Calculated properties

* WC-type NbN (No. 187), external pressure of 9 GPa: DFT (PBEsol) volume per atom 10.3 Å^3/atom [experiment: NbN (P-6m2) at ambient pressure: volume 10.44 Å³/atom (diffraction)]
* InSc5N6 (Cm): PET-OMAD-S (machine-learned potential) bulk modulus B 159 GPa
* Ga1 Se1, 2D sheet: r2SCAN meta-GGA mean in-plane stiffness (2D Young's modulus) 77.34 N/m
* ordered Mg<sub>3</sub>Sb<sub>1.5</sub>As<sub>0.5</sub> (No. 166), external pressure of 1 GPa: TPSS volume per atom 27.3 Å^3/atom